Task: estimate the PBE result for In_Si in LuRu2Si2 [I4/mmm] (1-in-10 replacement).
Answer: a 4.195 Å, c-axis lattice parameter 9.578 Å, ⟨d_NN⟩ (dopant site, 5-fold coordination) 2.605 Å and change in average atomic volume 2.904 %

Task: estimate the PBE+D3(BJ) result for epsilon-indium monoselenide.
Answer: a 4.037 Å, c-axis lattice parameter 16.61 Å, density 5.490 g/cm^3, average nearest-neighbor distance ⟨d_NN⟩ 2.661 Å and average spacing between neighboring layers 8.306 Å
In experiments on it, a = 4.005, c = 16.64 Å (X-ray diffraction). In experiments on InSe (phase not stated), the density is 5560 kg/m³.

Task: estimate the r2SCAN result for InAl2P3 [Pmm2].
Answer: a 3.964 Å, unit cell dimension b 11.91 Å and c-axis lattice parameter 5.608 Å

Task: estimate the PBE result for a (0001)-oriented film of indium (thickness ≈ 14 Å).
Answer: a 3.383 Å and average nearest-neighbor distance ⟨d_NN⟩ 3.364 Å

Task: estimate the PBEsol result for delafossite silver aluminate [R-3m].
Answer: a 2.882 Å, c-axis lattice parameter 18.27 Å, density 6.324 g/cm^3, average nearest-neighbor distance ⟨d_NN⟩ 1.962 Å and shortest interatomic contact 1.920 Å
When it is measured, a = 2.887, c = 18.316 Å (3-layer polytype, powder XRD).

Q: What does PBE give for MoSi2-type AlAu2 [I4/mmm]?
A: The a is 3.060 Å and the c-axis lattice parameter is 10.85 Å.

Q: What does PBE give for AlB2-type zirconium diboride [P6/mmm]?
A: The a is 3.172 Å, the c-axis lattice parameter is 3.543 Å, the density is 6.071 g/cm^3, the average nearest-neighbor distance ⟨d_NN⟩ is 2.070 Å and the avg. distance from Zr to its 12 NNs is 2.548 Å.
When it is measured, a = 3.169, c = 3.53 Å and the density is 6.09 g/cm³ (X-ray density).

Q: What does PBEsol give for L12 Zr3Al?
A: The a is 4.328 Å, the density is 6.159 g/cm^3, the average nearest-neighbor distance ⟨d_NN⟩ is 3.060 Å and the shortest interatomic contact is 3.060 Å.
Experimentally, it has a = 4.372 Å (Cu3Au type) and a density of 5.971 g/cm³ (X-ray density).

Task: estimate the r2SCAN result for Bi substituting for Ge (site 3 of 6) in SnGe6Si3 [R3m] (1 in 18).
Answer: a 4.061 Å, c-axis lattice parameter 49.72 Å, ⟨d_NN⟩ (dopant site, 4-fold coordination) 2.729 Å and change in average atomic volume 2.560 %

Q: What does PBEsol give for CaCdF4 [C2/m]?
A: The a is 12.68 Å, the unit cell dimension b is 3.822 Å, the c-axis lattice parameter is 6.634 Å, the density is 4.795 g/cm^3, the average nearest-neighbor distance ⟨d_NN⟩ is 2.340 Å and the β angle of the conventional unit cell is 100.1 °.

Q: What does PBEsol give for B substituting for N (site 2 of 2) in β-Nb2N [P-31m] (16.7% B)?
A: The a is 5.309 Å, the c-axis lattice parameter is 4.952 Å, the ⟨d_NN⟩ (dopant site, 6-fold coordination) is 2.208 Å and the change in average atomic volume is 1.959 %.

Task: estimate the r2SCAN result for Li16BC15 [Fmm2].
Answer: a 10.75 Å, unit cell dimension b 14.46 Å and c-axis lattice parameter 9.675 Å

Task: estimate the LDA result for CdZnSeTe [R3m].
Answer: a 4.216 Å and c-axis lattice parameter 21.07 Å

Task: estimate the PBE+D3(BJ) result for vanadium replacing Mo (site 1 of 3) in MoSTe [Cm] (1-in-9 replacement).
Answer: a 13.16 Å, unit cell dimension b 3.341 Å, c-axis lattice parameter 9.859 Å, ⟨d_NN⟩ (dopant site, 6-fold coordination) 2.606 Å and change in average atomic volume -1.240 %

Q: What does PBEsol give for Fe4Co [C2/m]?
A: The a is 11.53 Å, the unit cell dimension b is 3.956 Å, the c-axis lattice parameter is 2.429 Å, the density is 8.545 g/cm^3, the average nearest-neighbor distance ⟨d_NN⟩ is 2.416 Å and the β angle of the conventional unit cell is 98.02 °.

Task: estimate the PBE result for K substituting for Rb in RbLuSe2 [R-3m] (1 in 7).
Answer: a 4.161 Å, c-axis lattice parameter 23.82 Å, ⟨d_NN⟩ (dopant site, 6-fold coordination) 3.404 Å and change in average atomic volume -0.671 %